First-principles data

1. LuCo3O6 [P212121]: r2SCAN volume 9.4 Å^3/atom
2. NaPdTl2 [Fm-3m]: r2SCAN volume 21.3 Å^3/atom
3. Li$_{2}$Bi [Cmcm, no. 63]: r²SCAN+rVV10 volume 21.3 Å^3/atom
4. Pb$_{2}$BeO$_{3}$ [R32, no. 155]: r2SCAN volume 20.4 Å^3/atom
5. SrLaPtAs [R3m, no. 160]: r²SCAN+rVV10 volume 28.9 Å^3/atom
6. GaAl [P4/nmm, no. 129]: PBEsol volume 16.8 Å^3/atom
7. KInTe$_{2}$ [I-4m2, no. 119]: r²SCAN+rVV10 volume 35.8 Å^3/atom [measured: KInTe2 (I4/mcm): volume = 33.78 Å³/atom (296 K, diffraction)]
8. Ba(IO$_{3}$)$_{2}$ [R3, no. 146]: optB86b-vdW volume 19.0 Å^3/atom